First-principles data

With HSE06, we obtain for CdTiO3 in #62 a calculated band gap of 3.73 eV. Experimentally, it has a band gap of 2.8 eV (powder, diffuse reflectance).
With r2SCAN, we obtain for FePt3Zn in #15 a magnetisation μ0M of 0.64 T and a spin polarization P at the Fermi energy of -19 %.